Simulation summary

Formula; Symmetry; Case; Method; Remark; E_form [eV per atom]; experiment
HfNbN2; C2/m; C2/m ordering; r2SCAN; -; -1.63; -
Fe3Pd2; I4/mmm; -; PBE; doubtful: it includes the strain energy of another functional's geometry; -0.02; -
Sr2HfNbO6; P4/mmm; -; LDA; doubtful: it includes the strain energy of another functional's geometry; -3.44; -
SbBN2; P-6m2; -; rev-vdW-DF2; -; 1.69; -
ordered Zr0.5Ti0.5S2; P21/m; -; PBEsol; -; -1.43; -
InAgO; P4/mmm; -; LDA; -; -0.37; -
rutile HfO2; P42/mnm; -; PBEsol; -; -3.63; HfO2 (monoclinic, P21/c): formation enthalpy = -1144.7 kJ/mol (298 K)
Zn2InAl3O8; Cm; -; PW91; doubtful: it includes the strain energy of another functional's geometry; -2.28; -
CoTiO2Br2; -; freestanding sheet; RPBE; doubtful: it includes the strain energy of another functional's geometry; -1.44; -
LaAl2GaO6; R3; -; MACE-MPA-0 (machine-learned potential); -; -2.87; -
NaAg4Sn2; R-3m; -; PBEsol; -; -0.03; -
V2O5; I4/mmm; -; PBEsol; doubtful: it includes the strain energy of another functional's geometry; -2.13; V2O5 (Pmmn): formation enthalpy = -1551 kJ/mol (powder, 298 K, standard enthalpy quoted from the CRC Handbook)
VWO5; Amm2; -; LDA; -; -2.66; -
InBr; Pm-3m; -; PET-MAD-S 1.6 (machine-learned potential); -; -0.81; InBr (Cmcm): formation enthalpy = -175.3 kJ/mol (298.15 K)
ordered In0.5Ga0.5AlO3; Cm; -; LDA; doubtful: it includes the strain energy of another functional's geometry; -2.56; -
NbWTe4; -; freestanding sheet; r2SCAN; doubtful: it includes the strain energy of another functional's geometry; -0.28; -